Computed values

| Compound | Space group | System | Functional | Remark | Result | lab value |
|---|---|---|---|---|---|---|
| RbAlSbH | P6_3mc, no. 186 | - | r2SCAN | - | elastic-constant Debye temperature T_D 252.7 K | - |
| PbCd2STe2 | Imm2, no. 44 | - | HSE06 | - | calculated bandgap 1.65 eV | - |
| platinum diselenide | R-3m, no. 166 | - | r2SCAN+rVV10 | - | V/N 22.7 Å³/atom | PtSe2 (P-3m1): volume = 20.18 Å³/atom (diffraction) |
| BaSr3O8 | Pmm2, no. 25 | +1.12% shear strain between [001] and [100] | PBEsol | - | calculated minimum direct band gap 2.849 eV | - |
| C4F6 | R-3m | - | r2SCAN+D3(BJ) | doubtful | electron effective mass 8.43 m0 | - |
| manganese pyrophosphate | P2_1/c, no. 14 | - | r2SCAN | - | total magnetic moment per atom 0.91 μ_B/atom | - |
| Mg2AsN3 | Cmce, no. 64 | on the lattice of Mg2PN3 | r2SCAN | - | calculated bandgap 3.40 eV | - |
| Sc2ZnSnN4 | Pm | - | PBEsol | doubtful | average electronic part of the relative permittivity 7.283; directionally averaged long-wavelength refractive index 2.699 | - |
| Lu2RhCuGe4 | Amm2, no. 38 | - | r2SCAN | - | longest Lu–X distance (X = first-shell neighbor) 3.420 Å | - |
| In2Al4As5Bi | P3m1, no. 156 | -2.25% biaxial strain in the (0001) plane, other dimensions held | HSE06 | - | calculated bandgap 0.58 eV | - |
| aluminum monoxide | P4_12_12, no. 92 | - | r2SCAN | - | calculated bandgap 3.44 eV | - |
| yavapaiite-type SrGeP2O8 | C2/m, no. 12 | -1.2% biaxial strain in the (001) plane | PBEsol | - | median ħω of optical transitions 11.64 eV; E(ε) − E(0) 2.903 meV atom⁻¹; average of the two in-plane principal stresses (tension taken as positive) -2.818 GPa | - |
| Au2Ag6Bi | Immm, no. 71 | at 1.5 GPa | PBEsol | - | V/N 17.8 Å³/atom | - |
| Sc2InS | R-3m, no. 166 | +1.5% uniaxial strain along [1-100] | MS0 | - | density of electronic states g(E) within roughly 0.2 eV on either side of the Fermi level 0.469 states/eV per atom; average v_F 4.153 10⁵ m/s | - |
| Mn2Rh5Cu | I4/mmm, no. 139 | - | mBEEF | not the ground state | calculated bandgap 0.00 eV | - |
| SrCaPt4Sb4 | P4mm | +4.5% biaxial strain in the (001) plane, other dimensions held | OFR2 | - | calculated bandgap 0.00 eV | - |